Compound & Space group & Case & Functional & Remark & Calculated VBM–CBM gap [eV] & expt. \\
\hline
Ag$_{4}$V & C2/m & - & HSE12s & - & 0.00 & - \\
GaZnHf$_{4}$N$_{2}$ & P-6m2 & - & HSE06 & - & 0.00 & - \\
W3RuS4 & P-1 & - & GAM & - & 0.00 & - \\
ZnHg$_{5}$Se$_{5}$Te & Pmm2 & - & HSE12 & - & 0.32 & - \\
cyclododecasulfur (S) & - & - & GW (G0W0 from r2SCAN) & - & 3.67 & S (native sulfur, Fddd): band gap 2.6 eV (approximate) \\
SnNiCu$_{2}$O$_{4}$ & P2/m & up-up-down-down spin configuration & HSE06 & - & 1.97 & - \\
Co$_{2}$CsSe$_{2}$ & I4/mmm & - & HSE06 & - & 0.00 & - \\
monoclinic WMgO$_{4}$ & - & biaxial ε$_{∥}$ = +0.5%, (001) plane & GW (G0W0 from r2SCAN) & - & 5.36 & unstrained WMgO4 (wolframite, monoclinic, P2/c): band gap 4.06 eV \\
ordered Zr$_{0.5}$Ti$_{1.5}$B & P-1 & - & HISS & - & 0.00 & - \\
Hg$_{3}$BeS$_{4}$ & P-43m & biaxial ε$_{∥}$ = +1.2%, (001) plane & AM05 & - & 0.39 & - \\
Ga$_{4}$Si$_{2}$TeSe & I-4 & P = 4 GPa & HSE06 & - & 1.36 & - \\
Sn$_{3}$Ni$_{4}$Ti & I4/mmm & - & r²SCAN & - & 0.00 & - \\
ZrBa$_{2}$GeO$_{6}$ & P4/mmm & P4/mmm atomic arrangement with 67% mixed pairs & HSE12 & - & 5.04 & - \\
HfZr2TiN2 & Pm & - & r²SCAN & - & 0.00 & - \\
ZrAl$_{4}$GeS$_{10}$ & Amm2 & +1% (100) biaxial strain, out-of-plane dimension fixed & r²SCAN & - & 0.92 & - \\
Al$_{9}$Rh$_{5}$Cu & R3 & P = 9 GPa & HSE06 & - & 0.00 & - \\
V$_{2}$CaO$_{4}$ & Cmcm & - & PBEsol+DMFT & not the ground state & 0.00 & V2CaO4 (calcium ferrite type, Pnma): optical gap 0.07 eV (polycrystal, optical conductivity) \\
C$_{2}$H$_{8}$FN$_{4}$O$_{4}$P & Cc & uniaxial [001] strain of -1.5%, laterally clamped & HSE06+D3 & - & 6.66 & - \\
C$_{14}$H$_{10}$P$_{2}$ & P2$_{1}$/c & - & mBEEF & - & 2.46 & - \\
C$_{6}$Cl$_{2}$N$_{2}$S$_{4}$ & P2$_{1}$/c & - & mBEEF & - & 0.96 & - \\
C$_{18}$H$_{10}$Cl$_{2}$O$_{2}$S$_{2}$ & P-1 & P = 2 GPa & SG4 & - & 1.18 & C18H10Cl2O2S2 (P-1) at ambient pressure: optical gap 2.08 eV (295 K, optical spectroscopy) \\
NbPbSrNaO$_{6}$ & F-43m & - & mBJ & - & 2.69 & - \\
AlInCu$_{2}$O$_{4}$ & P2/m & - & GW (G0W0 from PBE) & - & 2.30 & - \\
Hf$_{4}$N$_{3}$ & R-3m & +3% (0001) biaxial strain, out-of-plane dimension fixed & WC & - & 0.00 & - \\
Ba2Lu2S5 & Ima2 & - & WC & - & 1.78 & - \\
BiInSnTe$_{4}$ & - & freestanding sheet, uniaxial ε = +2% along the shortest lattice translation & GW (G0W0 from PBE) & - & 0.53 & - \\
Sn2ZrO4 & P42/mbc & - & B3LYP & - & 3.43 & - \\
InPd$_{3}$Mg$_{4}$ & P4/mmm & uniaxial [001] strain of +2.4% & rSCAN & - & 0.00 & - \\
In$_{5}$PdY$_{3}$ & P-62m & - & r²SCAN & - & 0.00 & - \\
ZrNCl & P4/nmm & - & HSE06 & - & 3.43 & ZrNCl (R-3m): band gap 3.0 eV \\
Ca$_{2}$Si$_{3}$O$_{8}$ & C2/m & biaxial ε$_{∥}$ = +0.5%, (001) plane & GLLB-SC & - & 8.23 & - \\
SbTe & P-3m1 & - & optB88-vdW & - & 0.00 & - \\